Calculated properties

## HgCdO2 [C2/m]
r2SCANh results
volume: 16.0 Å³ per atom
measured: volume 15.04 Å³/atom (diffraction)

## BaCu$_{3}$O$_{4}$ (001) surface [Cmmm]
r2SCAN results
remark: on (001), nearest to Cu and O
barrier to splitting adsorbed H2 in r2SCAN: 0.94 eV
barrier to splitting gaseous H2 in r2SCAN: 0.86 eV
transition-state energy for splitting H2 in r2SCAN: 0.86 eV